## ZrAu (space group P4/mmm)
HSE results
theoretical Eg: 0.00 eV

## Sr₈RuRh₃ (space group Pm3̄m)
r²SCAN results
theoretical Eg: 0.00 eV

## ZnIn₂SnN₄ (space group I4̄), in the unit cell of ZnGa₂SnN₄
HISS results
theoretical Eg: 2.20 eV

## AgZnSO₄F (space group C2/c)
optB88-vdW results
theoretical Eg: 2.53 eV

## In₂Al₄P₃Sb₃ (space group P3m1)
GGA-PBEsol results
theoretical Eg: 0.00 eV

## CaPd₂Pb (space group Immm)
r²SCAN results
theoretical Eg: 0.00 eV

## Ga₃As₂Sb (space group Pmn2₁)
HSEsol results
theoretical Eg: 0.62 eV

## MgAgAl4 (space group C2/m), +1.6% biaxial strain in the (001) plane
GGA-PBEsol results
theoretical Eg: 0.00 eV

## CdBeSSe (space group Pmn2₁)
r2SCAN+D3(BJ) results
theoretical Eg: 2.48 eV

## HfTiSi (space group P4/nmm)
r2SCAN+rVV10 results
theoretical Eg: 0.00 eV

## HfZr₃CN₂ (space group Imm2), in the unit cell of HfNb₃CN₂
HSE03+SOC results
theoretical Eg: 0.00 eV

## LuAu₂GaS₄ (space group I4̄)
DD-RSH-CAM results
theoretical Eg: 2.09 eV

## BaHfN₂ (space group P4/nmm)
LDA (VWN) results
theoretical Eg: 1.16 eV
experiment: band gap 2.17 eV (polycrystal, optical absorption edge)

## ordered Mg₀.₅Cd₀.₅Pt (space group I4/mmm)
HSE results
theoretical Eg: 0.00 eV

## ordered Hg₀.₅Zn₀.₅SnSb₂ (space group I4̄), [110], [001] shear strain component = +4.5%
GGA-PBEsol results
theoretical Eg: 0.00 eV

## CuSn2GaO4 (space group C2/m), +2% uniaxial strain along [001]
GGA-PBEsol results
theoretical Eg: 0.82 eV

## WO₂ (space group Fm3̄m), at 15 GPa
GGA-PBEsol results
theoretical Eg: 0.00 eV

## ordered Mo₀.₇₅W₀.₂₅N (space group P6̄m2), uniaxially strained by +0.8% along [112̄0]
MGGAC results
theoretical Eg: 0.00 eV

## CsCo₂P₂ (space group I4/mmm), uniaxially strained by -0.8% along [001]
HSE results
theoretical Eg: 0.00 eV

## Sr₂FeAuP₂ (space group P6̄m2)
HSE results
remark: not the ground state; doubtful: the run may have ended in a false, metastable or unconverged electronic or spin state
theoretical Eg: 0.00 eV

## spinel ZnGa₂O₄
DD-r2SCANH results
theoretical Eg: 5.38 eV

## Ba4CoCuO6 (space group C2/m)
sX-LDA results
remark: doubtful
theoretical Eg: 0.89 eV

## K₂SnBr₄ (space group C2/m)
GW (G0W0@PBEsol) results
theoretical Eg: 3.82 eV

## Al₆PAs₅ (space group P4̄m2), at 3 GPa
GW (G0W0@r2SCAN) results
theoretical Eg: 2.12 eV